Computed values

HSE06 gives Ra2BiTaO6 (Fm-3m) a computed bandgap energy of 3.77 eV.

HSE06 predicts that CaMnO2 (R-3m) has a computed bandgap energy of 3.91 eV.

PBE predicts that Hf3Ta2N3 (I4/mmm) has a computed bandgap energy of 0.00 eV.

r2SCAN gives CsZr2N3 (I4/mmm) a computed bandgap energy of 1.29 eV.

Experiment gives InSe (phase not stated) a band gap of 1.2 eV (direct, bulk). HSE06 predicts that InSe (C2/m) has a computed bandgap energy of 1.22 eV.

r2SCAN predicts that ordered LiMg0.5Hg0.5 (F-43m) has a computed bandgap energy of 0.00 eV.

r2SCAN+rVV10 gives hexagonal Rb3Bi (P63/mmc) a computed bandgap energy of 0.16 eV.

As measured, CuNbO3 (C2/m) has a band gap of 2.0 eV (monoclinic). HSE06 predicts that CuNbO3 (C2/m) has a computed bandgap energy of 2.37 eV.

evGW0 gives cristobalite-like boron orthophosphate a computed bandgap energy of 11.64 eV.

r2SCAN predicts that Sc3Ni2Cu5Zn4 (R-3m) has a computed bandgap energy of 0.00 eV.

HSE06 gives Cs2GaAlH4 (P21/m) a computed bandgap energy of 1.40 eV.

r2SCAN gives Na3Fe2O4 (C2221) a computed bandgap energy of 0.48 eV.

Experiment gives In4SnS8 (Fd-3m) a band gap of 2.0 eV (approximate). HSE06 predicts that stannum indium sulfide (R3m) has a computed bandgap energy of 1.28 eV.

HSE06 gives PbSb2Te4 (R-3m) a computed bandgap energy of 0.61 eV.

In experiments on Li2O2 (P63/mmc), the optical gap is 3.0 eV (powder, 295 K, UV/Vis diffuse reflectance). HSE06 gives Föppl-structure dilithium peroxide a computed bandgap energy of 4.45 eV.

HSE06 predicts that La2TaReN6 (R3) has a computed bandgap energy of 1.68 eV.

When Cu2CdGeS4 (Pmn21) is measured, the band gap is 2.05 eV (orthorhombic wurtzite-like, quoted from earlier experiment). HSE06 gives wurtzite-stannite Cu2CdGeS4 (Pmn21) a computed bandgap energy of 1.68 eV.

r2SCAN predicts that TmPt4Hg (F-43m) (remark: 4f levels left out) has a computed bandgap energy of 0.00 eV.

r2SCAN predicts that BaCa2Zr2O7 (Cmc21) has a computed bandgap energy of 4.02 eV.

r2SCAN+U+rVV10 gives Fe3VO6 (Pna21) a computed bandgap energy of 0.79 eV.

r2SCAN predicts that Li7RuO6 (R3) has a computed bandgap energy of 1.46 eV.

r2SCAN predicts that Be2OF2 (Cmc21) has a computed bandgap energy of 8.53 eV.

HSE06 predicts that Y3SbSe6 (Pm) has a computed bandgap energy of 1.89 eV.

r2SCAN gives aluminium orthovanadate (I41md) a computed bandgap energy of 1.02 eV.